Simulation summary

| Crystal | Space group | System | Method | Remark | Result | observed |
|---|---|---|---|---|---|---|
| PdNi₃ | No. 166 | FM spin arrangement | DFT-PBE | - | D(E) averaged from about 0.4 eV below to about 0.4 eV above EF 1.552 states/eV per atom; near-EF spin polarization -64.49 %; maximum local spin moment 0.754 Bohr magnetons | - |
| TaSSe | No. 164 | P3̄m1 site ordering, fraction of unlike pairs = 10% | RPBE | doubtful | D(E) averaged from about 0.4 eV below to about 0.4 eV above EF 0.631 states/eV per atom | - |
| IrPt₇Ge₂Si₆ | No. 6 | constrained to the IrNi₇Ge₂Si₆ lattice | DFT-PBE | - | D(E) averaged from about 0.4 eV below to about 0.4 eV above EF 0.203 states/eV per atom | - |
| MnZn₄ | No. 229 | - | DFT-PBE | not the ground state; doubtful | D(E) averaged from about 0.4 eV below to about 0.4 eV above EF 0.752 states/eV per atom | - |
| HfWN₂ | No. 8 | - | DFT-PBEsol | - | D(E) averaged from about 0.4 eV below to about 0.4 eV above EF 0.354 states/eV per atom; relative energy E_rel (reference: C2/m ordering) 3.291 meV/atom | - |
| YMn2GeC | Cmcm | spins ferromagnetic | DFT-r2SCAN | - | D(E) averaged from about 0.4 eV below to about 0.4 eV above EF 0.431 states/eV per atom; near-EF spin polarization -15.73 %; maximum local spin moment 2.046 Bohr magnetons | - |
| β-cobalt metal | - | - | DFT-r2SCAN | doubtful | D(E) averaged from about 0.4 eV below to about 0.4 eV above EF 2.125 states/eV per atom | - |
| In₂AlB₃N₆ | No. 156 | - | rev-vdW-DF2 | - | D(E) averaged from about 0.4 eV below to about 0.4 eV above EF 0.377 states/eV per atom | - |
| Cu₃Mn | No. 47 | ε_biax = +1.5% in the (001) plane | DFT-PBEsol | - | D(E) averaged from about 0.4 eV below to about 0.4 eV above EF 0.605 states/eV per atom; maximum local spin moment 3.370 Bohr magnetons; strain energy per atom 3.845 meV/atom; avg. in-plane stress (+ = tension) 3.797 GPa | - |
| Au₂CuSn₃ | No. 194 | ε_biax = -1.5% in the (0001) plane | DFT-PBE | - | D(E) averaged from about 0.4 eV below to about 0.4 eV above EF 0.335 states/eV per atom | - |
| Pd₂NiB₃ | No. 63 | +3% strain applied along the [010] axis | DFT-PBE | - | D(E) averaged from about 0.4 eV below to about 0.4 eV above EF 0.308 states/eV per atom | - |
| MoReS₂Te₂ | No. 44 | - | DFT-PBEsol | - | D(E) averaged from about 0.4 eV below to about 0.4 eV above EF 0.421 states/eV per atom | - |
| WNiSi₄ | No. 12 | - | MS2 | - | D(E) averaged from about 0.4 eV below to about 0.4 eV above EF 0.281 states/eV per atom | - |
| TiTaNbC₃ | No. 156 | - | SCAN | - | D(E) averaged from about 0.4 eV below to about 0.4 eV above EF 0.313 states/eV per atom | - |
| Nb₂WMoSe₈ | No. 25 | -0.75% strain applied along the [001] axis | GFN1-xTB (tight binding) | - | D(E) averaged from about 0.4 eV below to about 0.4 eV above EF 0.559 states/eV per atom; strain energy per atom 0.452 meV/atom; σ (uniaxial, tension positive) -0.878 GPa | - |
| FeCoB₂ | No. 9 | - | DFT-PBE | - | D(E) averaged from about 0.4 eV below to about 0.4 eV above EF 0.720 states/eV per atom; near-EF spin polarization -50.89 %; maximum local spin moment 1.016 Bohr magnetons; relative energy E_rel (reference: P21/m ordering) 6.001 meV/atom | - |
| RbRu₂O₆ | No. 227 | - | DFT-PBEsol | - | D(E) averaged from about 0.4 eV below to about 0.4 eV above EF 0.730 states/eV per atom | - |
| Ta₂MoCo₉ | No. 160 | ε_biax = -1.6% in the (0001) plane | DFT-PBEsol | - | D(E) averaged from about 0.4 eV below to about 0.4 eV above EF 0.956 states/eV per atom; avg. in-plane stress (+ = tension) -10.09 GPa | - |
| Re3MoS4Se4 | Pm | - | r2SCAN+rVV10 | - | D(E) averaged from about 0.4 eV below to about 0.4 eV above EF 0.353 states/eV per atom | - |
| Fe7PtPd6 | P4/mmm | +0.75% biaxial strain in the (001) plane | DFT-PBEsol | - | D(E) averaged from about 0.4 eV below to about 0.4 eV above EF 0.763 states/eV per atom; near-EF spin polarization -59.13 %; maximum local spin moment 2.918 Bohr magnetons; strain energy per atom 1.213 meV/atom; avg. in-plane stress (+ = tension) 2.053 GPa | - |
| Li₆CdIn₅ | No. 156 | ε_biax = -1.6% in the (0001) plane | DFT-PBEsol | doubtful | D(E) averaged from about 0.4 eV below to about 0.4 eV above EF 0.138 states/eV per atom | - |
| L10 NiPt | No. 123 | FM spin arrangement | DFT-PBE | - | D(E) averaged from about 0.4 eV below to about 0.4 eV above EF 1.466 states/eV per atom; near-EF spin polarization -34.45 %; maximum local spin moment 0.659 Bohr magnetons | Ni0.5Pt0.5 (alloy, Fm-3m): ordered moment = 0.28 μB (for Ni, magnetic diffuse neutron scattering) |
| Ge3Si5C5Sn3 | R3m | +4.5% biaxial strain in the (0001) plane, other dimensions held | DFT-PBE | - | D(E) averaged from about 0.4 eV below to about 0.4 eV above EF 0.094 states/eV per atom; strain energy per atom 44.06 meV/atom; avg. in-plane stress (+ = tension) 8.786 GPa | - |
| Nb3WO8 | Cmmm | - | WC | - | D(E) averaged from about 0.4 eV below to about 0.4 eV above EF 0.463 states/eV per atom | - |
| Ti₃VO₈ | No. 115 | +1.5% strain applied along the [001] axis | DFT (LDA) | doubtful: the average over energy may be far from the value at the Fermi level itself, and can even change the other way | D(E) averaged from about 0.4 eV below to about 0.4 eV above EF 0.247 states/eV per atom; near-EF spin polarization 83.84 % | - |
| Ti₃V₂Si₃ | No. 193 | ε_biax = -1% in the (101̄0) plane | DFT-PBE | - | D(E) averaged from about 0.4 eV below to about 0.4 eV above EF 0.659 states/eV per atom | - |
| ordered W₀.₁₂₅Mo₀.₈₇₅N | No. 187 | -2% strain applied along the [11̄00] axis | DFT-PBEsol | doubtful: the average over energy may be far from the value at the Fermi level itself, and can even change the other way | D(E) averaged from about 0.4 eV below to about 0.4 eV above EF 0.389 states/eV per atom | - |
| Ta₂Nb₂VMoN₆ | No. 174 | +2% strain applied along the [0001] axis | r2SCAN+rVV10 | - | D(E) averaged from about 0.4 eV below to about 0.4 eV above EF 0.346 states/eV per atom | - |
| NbSeTe | No. 156 | ε_biax = +1.5% in the (0001) plane | PBE+D3(BJ) | doubtful | D(E) averaged from about 0.4 eV below to about 0.4 eV above EF 0.754 states/eV per atom | - |
| Ti3TaCo12 | R-3m | - | DFT-PBEsol | - | D(E) averaged from about 0.4 eV below to about 0.4 eV above EF 1.198 states/eV per atom | - |
| TiMoN | No. 22 | - | DFT-PBEsol | doubtful: the average over energy may be far from the value at the Fermi level itself, and can even change the other way | D(E) averaged from about 0.4 eV below to about 0.4 eV above EF 0.599 states/eV per atom | - |
| ZnMn₂Te₃ | No. 164 | - | DFT-PBEsol | - | D(E) averaged from about 0.4 eV below to about 0.4 eV above EF 0.337 states/eV per atom; maximum local spin moment 3.949 Bohr magnetons | - |